First-principles data

* NiCo3Fe4 [#229], double counting: fixed, bands: r2scan, kelvin: 600: r2SCAN+DMFT at 600 K with a fixed double counting magnetic ions' share of the states at the poorer edge of the gap by DMFT, taken as 0 if there is no gap or a wide band sets it 0.00 %
* Ti2LiNaH2F12 [#1], start: r²SCAN: GW (G0W0@r2SCAN) calculated band gap 9.13 eV
* MoHfZnO6 [#14]: r2SCAN magnetic moment 0.00 μB/atom
* CoBi2Te5 [#5], nonmagnetic calculation: r2SCAN+rVV10 density 7.51 g/cm³, cohesive energy 3.02 eV/atom, states at Fermi level 0.225 per eV per atom
* Hg2Tl2Te3 [#166]: r2SCAN magnetic moment 0.00 μB/atom
* CoBiBa2O5 [#4]: r2SCAN+U formation energy -2.09 eV/atom
* CoLaGe [#129]: r2SCAN magnetic moment 0.00 μB/atom
* Ba3SnO [P63/mmc], start: HSE06: G0W0@HSE06 with spin-orbit coupling margin of the class by G0W0 0.63 eV, inversion energy by G0W0 (negative if inverted) 0.63 eV, lasting inversion energy by G0W0 0.63 eV
* WMn2O7 [#9]: r2SCAN+U+rVV10 calculated least direct gap 1.49 eV
* W3Sr [#63]: r2SCAN formation energy 0.10 eV/atom
* Al2ScYO6 [#26]: r2SCAN bulk modulus 220 GPa
* Cu4O3 [I41/amd]: r2SCAN+rVV10 magnetic moment 0.00 μB/atom
* Sb2B3N3Te2Br2 [#150]: r2SCAN+rVV10 volume 22.2 Å³/atom
* trigonal Bi2Ge2Te5, start: HSE06: G0W0@HSE06 with spin-orbit coupling margin of the class by G0W0 0.03 eV, inversion energy by G0W0 (negative if inverted) -0.03 eV
* dhcp Co [P63/mmc], double counting: fixed, kelvin: 600: r2SCAN+DMFT at 600 K with a fixed double counting magnetic ions' share of the states at the poorer edge of the gap by DMFT, taken as 0 if there is no gap or a wide band sets it 0.00 %
* LaMnN2 [C2]: r2SCAN (remark: the crystal is unstable) energy to give off N2 2.60 eV per molecule
* AlNiO2 [#12]: r2SCAN shear modulus 98 GPa, Young's modulus 250 GPa
* NbNiAg3O5 [#2]: r2SCAN+U formation energy -1.39 eV/atom
* Al2Ni2O5 [#11]: r2SCAN+U magnetic moment 0.00 μB/atom
* disilver tungstate (Ag2WO4) [#58]: HSE06 calculated band gap 3.33 eV [experimental value: Ag2WO4 (Fd-3m): band gap = 3.21 eV (powder, diffuse reflectance)]
* Sc2LiO3 [#65]: HSE06 calculated band gap 0.00 eV
* NiTiGe [#160], (0001) surface plane, different surface termination, without spin polarization: r2SCAN surface energy 2.02 J/m2
* nickelic oxide (Ni2O3) [#167]: r2SCAN+U+rVV10 largest atomic moment 1.16 μB, magnetisation 0.52 T, size of the spin polarisation at Fermi level 100 %, lead of parallel spins over the best other order 46.9 meV per magnetic atom
* PtSrF6 [#166]: r2SCAN calculated least direct gap 3.17 eV